Calculated properties

Calculations on Sn$_{2}$Si$_{4}$C$_{5}$Ge (#156) with DFT (PBE) yield an atomic volume of 14.0 Å^3/atom. With PET-OMat-S (machine-learned potential), we obtain for ordered Ta$_{0.75}$Nb$_{0.25}$N (#8) an atomic volume of 10.8 Å^3/atom. Calculations on B2 nickel monoaluminide with PET-OMat-S (machine-learned potential) yield an atomic volume of 12.0 Å^3/atom. In experiments on it, the volume is 11.96 Å³/atom (diffraction). Calculations on MgCu$_{2}$Se$_{2}$ (#115) with DFT (PBEsol) yield an atomic volume of 19.2 Å^3/atom. Calculations on CaMnC$_{2}$O$_{6}$ (#148) with SevenNet-0 (machine-learned potential) yield an atomic volume of 11.7 Å^3/atom. With SevenNet-l3i5 (machine-learned potential), we obtain for CaHfO$_{2}$S (#123) (at 3 GPa) an atomic volume of 16.7 Å^3/atom. Calculations on K$_{2}$TaNbO$_{6}$ (#225) with DFT (PBEsol) yield an atomic volume of 12.7 Å^3/atom. Calculations on CaSnZr$_{2}$O$_{6}$ (#123) with r2SCAN meta-GGA yield an atomic volume of 14.1 Å^3/atom. With r2SCAN meta-GGA, we obtain for MgGeNSb (#156) an atomic volume of 20.7 Å^3/atom. Calculations on SrBi3 (Pm-3m) with PET-MAD-S 1.6 (machine-learned potential) yield an atomic volume of 32.1 Å^3/atom. Calculations on γ-lithium beryllium silicate (-1% biaxial strain in the (001) plane) with SevenNet-0 (machine-learned potential) yield an atomic volume of 9.2 Å^3/atom. In the lab, unstrained Li2BeSiO4 (Pc) shows a volume of 8.88 Å³/atom (diffraction). With PET-OMAD-S (machine-learned potential), we obtain for WPO5 (Pnma) an atomic volume of 14.2 Å^3/atom. In the lab, WPO5 (Pna21) shows a volume of 13.67 Å³/atom (diffraction).